Computed values

| compound | system | theory | ionization energy [eV] | observed |
|---|---|---|---|---|
| Bi1 Sb3 Te6 | 2D sheet | HSE06@PBE | 4.99 | - |
| 3C-gallium phosphide | (110) slab, 3.9 Å thick | HSE06@PBE | 6.03 | ionisation energy = 6.01 eV ((110) face) |